Calculated properties

orthorhombic NbCaO$_3$ (Pnma, No. 62)
functional: GGA-PBEsol
calculated density: 4.98 g/cm³
energy relative to the most stable decomposition products: 54 meV atom⁻¹
electronic DOS g(E$_F$): 0.33 per eV per atom

monoclinic NiMgCuO$_3$ (Cm, No. 8)
functional: r2SCAN+U
largest atomic magnetic moment: 1.65 μ_B
saturation magnetisation μ_0M_s: 0.21 T
E(lowest non-FM order) − E(FM): -54 meV per magnetic atom

orthorhombic CuCo$_2$Ge$_3$ (Cmmm, No. 65)
functional: r²SCAN
calculated density: 7.87 g/cm³
energy relative to the most stable decomposition products: 116 meV atom⁻¹
cohesive energy: 4.12 eV/atom
electronic DOS g(E$_F$): 0.51 per eV per atom

monoclinic Al$_3$LaTe$_6$ (Cc, No. 9)
functional: r2SCAN+rVV10
V/N: 33 Å³ per atom

Zn2MoSiN4 (Pca21)
functional: r²SCAN
V/N: 11 Å³ per atom

hexagonal Re$_{10}$W$_2$C$_7$ (P$\bar{6}$m2, No. 187)
functional: r²SCAN
bulk modulus B$_0$: 421 GPa

triclinic Al$_5$Ni$_3$Be$_4$O$_{16}$ (P1, No. 1)
functional: HSE
calculated smallest valence-to-conduction band separation at the same k-point: 2.37 eV
calculated density: 4.32 g/cm³
energy relative to the most stable decomposition products: 57 meV atom⁻¹

alpha-Al$_2$O$_3$
functional: r2SCAN+rVV10
shear modulus: 167 GPa
E: 412 GPa
experiment: shear modulus 163.2 GPa (295 K, Voigt-Reuss-Hill average of measured elastic constants), Young's modulus 380 GPa (FP fiber)

Na4SnTe4 (P-421c)
functional: G0W0@r2SCAN (with r2SCAN's spin-orbit coupling added)
calculated lowest direct G₀W₀ quasiparticle gap including SOC: 2.18 eV
calculated E$_g$,dir − E$_g$ (G0W0+SOC): 0.00 eV

WRuIr2Pt (C2/m)
functional: r²SCAN
energy relative to the most stable decomposition products: 28 meV atom⁻¹
cohesive energy: 7.11 eV/atom
electronic DOS g(E$_F$): 0.60 per eV per atom

ScBi (P63/mmc)
functional: r2SCAN+rVV10
bulk modulus B$_0$: 65 GPa

orthorhombic Ta$_2$ZrO$_7$ (Pnma, No. 62)
functional: r2SCAN+rVV10
calculated smallest valence-to-conduction band separation at the same k-point: 3.69 eV